Simulation summary

Crystal  Space group  System  experiment  Functional  Remark  Result
B19 VPt  Pmma, orthorhombic  +3% uniaxial strain along [001]  unstrained VPt (P4/mmm): volume 14.08 Å³/atom (diffraction)  MEAM (force field)  -  volume per atom 14.2 Å³/atom
Gd2BiO2  I4/mmm, tetragonal  -  -  r2SCAN  -  volume per atom 20.8 Å³/atom
RuB  P-6m2  -  -  LAK  -  volume per atom 10.3 Å³/atom
EuAgSF  P4/nmm  -  -  LDA (VWN)  -  D(E) averaged from about 0.2 eV below to about 0.2 eV above EF 2.723 states/eV per atom; degree of spin polarisation around EF 97.94 %; largest on-site spin moment 6.702 μB
Nd2AuZnSi2  P-6m2, hexagonal  at 4 GPa  -  WC  -  D(E) averaged from about 0.2 eV below to about 0.2 eV above EF 1.564 states/eV per atom; degree of spin polarisation around EF 85.69 %; largest on-site spin moment 3.590 μB
Rb2SiGeH6  Pm, monoclinic  -  -  LDA  -  ΔEf -0.23 eV/atom
Cs3RbTl2In2Te4  Pm  -  -  HSE06  -  calculated band gap Eg 1.61 eV
CaGa2P2O7  R32, rhombohedral  on the lattice of CaGa2As2O7  -  HSE06  -  calculated band gap Eg 4.50 eV
BaZnAsI  R-3m, rhombohedral  -  -  HSE06+D3  -  D_calc 5.129 g/cc; mean nearest-neighbour distance 2.942 Å; a-axis length 4.438 Å; c-axis length 46.07 Å; average Ba-site bond length (6 nearest neighbors) 3.324 Å
NaCl-type cadmium sulfide  -  +2% biaxial strain in the (001) plane  unstrained CdS (F-43m): volume 24.81 Å³/atom (diffraction)  PBEsol  -  volume per atom 20.1 Å³/atom
Pb4SSe2Te  P2/m, monoclinic  +1.6% biaxial strain in the (001) plane, other dimensions held  -  mBJ  -  calculated min. direct gap 0.880 eV
CaCl2-type platinum dioxide  -  -3% uniaxial strain along [001]  unstrained PtO2 (α, P-3m1): highest zone-centre phonon 560 cm⁻¹ (Eg, highest of Raman-active modes only, Raman scattering)  HSE06  without LO-TO splitting  top zone-centre optical mode 778 cm-1
GdCoSi3  Fmm2  -  -  r2SCAN  -  volume per atom 15.6 Å³/atom
Mg2CuSn  P4/mmm, tetragonal  on the lattice of Mg2AuSn  -  PBEsol  -  basal-plane resistivity due to electron-phonon scattering at 300 K 9.522 uOhm cm; ρph(300 K) along c 11.63 uOhm cm; EPC constant λ 0.613; electronic MFP λe (T = 300 K) 9.117 nm
scheelite-type barium tungstate  I41/a, tetragonal  +3% biaxial strain in the (001) plane  unstrained BaWO4 (scheelite, tetragonal, I41/a): highest zone-centre phonon 924 cm⁻¹ (powder, Raman)  r2SCAN  without LO-TO splitting  top zone-centre optical mode 929 cm-1
Tl4BiSb3  I4/mmm, tetragonal  on the lattice of In4BiSb3  -  rVV10  without LO-TO splitting  top zone-centre optical mode 85 cm-1
In3PAsSb  Imm2, orthorhombic  -  -  PBEsol  -  incompressibility 54 GPa
AuCuBr6  R-3, rhombohedral  -  -  PBEsol  -  ΔEf -0.24 eV/atom
Hf2CO  P4/nmm, tetragonal  -  -  PBEsol  doubtful: two programs disagree under PBEsol  arithmetic mean of the Voigt and Reuss shear moduli 93.65 GPa; isotropic Poisson ratio (VRH) 0.319; isotropic aggregate VP 5.119 km/s; transverse elastic wave velocity in the polycrystal 2.642 km/s; θD from elastic constants 385.6 K
Ru2CdAl3  Cmmm, orthorhombic  -  -  r2SCAN  -  D_calc 7.553 g/cc; mean nearest-neighbour distance 2.581 Å; a-axis length 4.310 Å; b-axis length 13.05 Å; c-axis length 3.091 Å; average Cd-site bond length (14 nearest neighbors) 2.871 Å
2H-vanadium ditelluride  -  on the lattice of MoTe2  -  HSE06  -  calculated band gap Eg 0.69 eV
β-Nb2C  P-31m  -  NbC0.5 (alloy, orthorhombic): band gap 0 eV (a metal, no gap)  HSE06  -  calculated band gap Eg 0.00 eV
ZrNb2Si2C5  P3m1, trigonal  -  -  PBEsol  -  ΔEf 0.03 eV/atom
AlB2N3  Cm  at 5 GPa  -  r2SCAN+rVV10  -  volume per atom 8.4 Å³/atom
CaCdBr2  R-3m, rhombohedral  -  -  r2SCAN  -  electron effective mass m* 0.39 m_e
SrAlGaS2Se2  Ama2  -  -  PBEsol+D3(BJ)  -  electron effective mass m* 0.52 m_e
TlNaCdSnS4  I-4, tetragonal  -  -  LDA  doubtful: it relaxed to a cell whose proportions differ from the given one's by over 8%  ΔEf -0.66 eV/atom
CuInSO  C2/m, monoclinic  -  -  PBEsol  -  incompressibility 92 GPa
orthorhombic beryllium silicon nitride  -  -  -  r2SCAN  without LO-TO splitting  top zone-centre optical mode 954 cm-1
CdSe  P6222  -  -  PBEsol  -  D(E) averaged from about 0.4 eV below to about 0.4 eV above EF 0.044 states/eV per atom
Na3TeF  Pm-3m, cubic  -2.4% biaxial strain in the (001) plane  -  HSE06  without LO-TO splitting  top zone-centre optical mode 279 cm-1
YPd2Ge2  I4/mmm  -  -  optB88-vdW  -  ΔEf -0.70 eV/atom